{"formula": "vanadium diselenide", "sg": "P3̄m1", "case": "ferromagnetic", "xc": "r2SCAN+D3(BJ)", "remark": "doubtful", "magnetic moment per atom [Bohr magnetons per atom]": 0.36}
{"formula": "B2 CoFe", "case": "+3% equibiaxial strain in (110)", "experimental value": "unstrained CoFe (Pm-3m): ordered moment 2.9 μB (for Fe, ordered alloy, neutron diffraction and magnetometer)", "xc": "DFT-r2SCAN", "electronic DOS in a window of about ±0.2 eV centered on the Fermi energy [states/eV per atom]": 0.312, "⟨vF⟩ [10⁵ m/s]": 6.909, "DOS spin polarization near EF [%]": -16.41, "maximum site-projected spin moment [μB]": 3.135, "orbital magnetic moment μL of the most magnetic species [μB]": 0.046, "energy difference ΔE with respect to the unstrained lattice [meV atom⁻¹]": 24.67}
{"formula": "Sc3VIr4", "sg": "R-3m", "xc": "TM", "magnetic moment per atom [Bohr magnetons per atom]": 0.25}
{"formula": "zinc-blende CdS", "sg": "F-43m", "case": "+3% uniaxial strain along [110]", "experimental value": "unstrained CdS (phase not stated): electron mass 0.2 m_e (isotropic)", "xc": "DFT-r2SCAN", "electron effective mass [mₑ]": 0.15}
{"formula": "SnW₃S₇Te", "sg": "P3m1", "xc": "SCAN+rVV10", "average volume per atom [Å3/atom]": 19.9}
{"formula": "Ba2HfTaO6", "sg": "P4/mmm", "case": "-2% biaxial strain in the (110) plane", "xc": "DFT-PBEsol", "average volume per atom [Å3/atom]": 13.5}
{"formula": "sulfur", "sg": "C222₁", "experimental value": "S (Fddd): volume 25.52 Å³/atom (diffraction)", "xc": "r2SCAN+D3(BJ)", "remark": "doubtful: it relaxed to a cell whose proportions differ from the given one's by over 8%", "average volume per atom [Å3/atom]": 24.7}
{"formula": "CaS2", "sg": "C2/c", "xc": "DFT-PBEsol", "calculated Eg [eV]": 1.03}
{"formula": "chlorine", "sg": "Cmce", "case": "under 1.5 GPa pressure", "xc": "HSE06+D3", "maximum distance from Cl to its first-shell neighbors [Å]": 1.970, "volumetric change [%]": -17.57}
{"formula": "MnCo₂Al₃", "sg": "P4/mmm", "xc": "DFT-r2SCAN", "remark": "doubtful: the cell isn't fully relaxed", "E_form [eV/atom]": -0.46}
{"formula": "CaRhCoSnSi", "sg": "Imm2", "xc": "DFT-PBEsol", "average volume per atom [Å3/atom]": 17.8}
{"formula": "Mg3ZnTi2Si2O12", "sg": "P1", "xc": "SevenNet-l3i5+D3(BJ) (machine-learned potential)", "E_form [eV/atom]": -2.74}
{"formula": "Pb2FeH6", "sg": "Fm-3m", "xc": "DFT-PBEsol", "remark": "without LO-TO splitting", "top zone-centre optical mode [cm⁻¹]": 1619}
{"formula": "Ni₃In", "sg": "Pm3̄m", "case": "+3% [001]/[110] shear strain", "xc": "DFT-r2SCAN", "electronic DOS in a window of about ±0.2 eV centered on the Fermi energy [states/eV per atom]": 0.692, "⟨vF⟩ [10⁵ m/s]": 2.962, "DOS spin polarization near EF [%]": -63.90, "maximum site-projected spin moment [μB]": 0.356, "energy difference ΔE with respect to the unstrained lattice [meV atom⁻¹]": 4.013, "stress in shear [GPa]": 3.348}
{"formula": "TaRhCoZn", "sg": "F4̄3m", "xc": "PET-OMat-S (machine-learned potential)", "lowest zone-center optical phonon frequency (negative if imaginary) [cm⁻¹]": 157.9}
{"formula": "Cd₅HgSSe₅", "sg": "R3", "xc": "PET-MAD-S 1.6 (machine-learned potential)", "arithmetic mean of the Voigt and Reuss shear moduli [GPa]": 14.34, "Young's modulus (Voigt–Reuss–Hill average) [GPa]": 39.22, "C11 [GPa]": 69.82, "C12 [GPa]": 41.28, "C13 [GPa]": 35.78, "C33 [GPa]": 78.40}
{"formula": "L12 trinickel silicide", "case": "+2.4% [110]/[001] shear strain", "xc": "DFT-r2SCAN", "electronic DOS in a window of about ±0.2 eV centered on the Fermi energy [states/eV per atom]": 0.549, "⟨vF⟩ [10⁵ m/s]": 1.572, "energy difference ΔE with respect to the unstrained lattice [meV atom⁻¹]": 2.814, "stress in shear [GPa]": 3.598}
{"formula": "Zr2I5Cl", "sg": "Amm2", "xc": "HSE06+D3(BJ)", "remark": "doubtful: this method may have relaxed the cell to another structure than the given one", "E_form [eV/atom]": -1.52}
{"formula": "Zr₅Zn₂Al", "sg": "I4/mmm", "xc": "DFT-HSE06", "remark": "without LO-TO splitting", "top zone-centre optical mode [cm⁻¹]": 251}
{"formula": "silica", "sg": "Ia3̄d", "case": "-1.5% equibiaxial strain in (111)", "xc": "DFT-r2SCAN", "lowest zone-center optical phonon frequency (negative if imaginary) [cm⁻¹]": -31.63}
{"formula": "TiSnO4", "sg": "P212121", "case": "on the lattice of TiVO4", "xc": "HSEsol", "calculated direct band gap [eV]": 4.654}
{"formula": "Rb₂PbCl₄", "sg": "C2/m", "xc": "WC", "E_form [eV/atom]": -1.77}
{"formula": "Sc₅Sb₄Se", "sg": "I4/m", "case": "constrained to the Sc₅As₄Se lattice", "xc": "SOGGA", "electronic DOS in a window of about ±0.2 eV centered on the Fermi energy [states/eV per atom]": 0.254}
{"formula": "CsRbAg₆Te₄", "sg": "C2/m", "case": "uniaxial ε_[001] = +1.6%, ε⊥ = 0", "xc": "DFT-r2SCAN", "remark": "doubtful: the result may have an error that comes from the set-up or the analysis", "hole effective mass (harmonic mean over directions) [mₑ]": 0.570}